Calculated properties

When Cu3Si (tricopper silicide) (#47) is calculated with r²SCAN (remark: metallic, and in good metals electrons carry most of the heat), the κel at 300 K from the Wiedemann–Franz relation is 100 W/(m·K), the K/G is 3.94, the longitudinal speed of sound is 5.22 km/s, the transverse sound velocity is 2.27 km/s, the average speed of sound is 2.57 km/s, the Debye temperature θD is 336 K and the minimum lattice thermal conductivity is 1.1 W/(m·K).
We ran r²SCAN on Zn2Pt3Pd2 (#12) and found that its free-carrier plasma frequency is 4.54 eV, its r.m.s. Fermi speed is 4.71 ×10⁵ m/s, its ρ0λ product is 12.6 ×10⁻¹⁶ Ω m², its lowest plasma frequency ωp is 4.14 eV, its max. plasma freq. is 5.22 eV and its electrical resistivity times electron mean free path (ρ·λ) for transport along the best axis is 9.84 ×10⁻¹⁶ Ω m².
When Bi6Y5Ca (#12) is calculated with r2SCAN+rVV10, the real part of the dielectric function at 633 nm is 6.1 and the Im(ε) at 633 nm is 9.4.
When C12H10Br2CdN4S4 (#18) is calculated with HSE06, the calculated bandgap is 3.4 eV.
We ran r²SCAN on TiNb2Pd8 (C2/m) and found that its E_f is -0.4 eV atom⁻¹.
When YHf (P-6m2) is calculated with r²SCAN, the calculated bandgap is 0.0 eV.
We ran r2SCAN+U+rVV10 on CuGeO3 (copper germanate) (#12) and found that its average spin moment per Cu atom including induced moments is 1 Bohr magnetons.
We ran r²SCAN on Al6Ga3Co2Ba (#191) and found that its wavelength of the dip in R(λ) is 440 nm and its reflectance at the dip is 52 %.
We ran r²SCAN on CsRbIn2Pb2 (P4mm) and found that its elastic shear modulus is 8.2 GPa, its tensile modulus is 20.8 GPa, its Poisson ratio (ν) is 0.27, its mass per unit volume is 6.10 g/cm3, its B is 14.3 GPa and its elastic anisotropy index Aᵁ is 1.4.
In the lab, CsSb2S4 (P-1) shows an optical gap of 2.05 eV (at an unstated temperature). When CsSb2S4 (#2) is calculated with GW (G0W0@r2SCAN), the calculated bandgap is 2.1 eV.
We ran r²SCAN on ZnPt6Rh (#123) and found that its R(450 nm) is 65 %, its R(550 nm) is 72 %, its R(633 nm) is 74 % and its R(650 nm) is 75 %.
When Nb2Mn3Co (P63/mmc) is calculated with r²SCAN, the average Bader volume of Nb is 15.5 Å^3, the average Bader volume of Mn is 12.9 Å^3 and the average Bader volume of Co is 14.1 Å^3.
As measured, Fe3Si (DO3, Fm-3m) has a saturation moment per atom of 1.2 μB (extrapolated to 0 K). We ran r²SCAN on Fe3Si (triiron silicide) (#123) and found that its magnetic moment per atom is 1.8 μ_B/atom.
We ran r²SCAN on Zr2AuZn6 (P-3m1) and found that its zirconium 4d density of states at the Fermi energy per eV per zirconium atom is 1.35, its gold 5d density of states at the Fermi energy per eV per gold atom is 0.16 and its zinc 3d density of states at the Fermi energy per eV per zinc atom is 0.013.
When Sc6SbAs2Te3 (C2/m) is calculated with r²SCAN, the average Bader volume of Sc is 12.0 Å^3, the average Bader volume of Sb is 36.9 Å^3, the average Bader volume of As is 31.9 Å^3 and the average Bader volume of Te is 37.8 Å^3.
We ran r²SCAN on Ca2Rh2InSn3 (Cm) and found that its ⟨q_Bader⟩(Ca) is 1.38 e, its ⟨q_Bader⟩(Rh) is -1.20 e, its ⟨q_Bader⟩(In) is 0.00 e and its ⟨q_Bader⟩(Sn) is -0.12 e.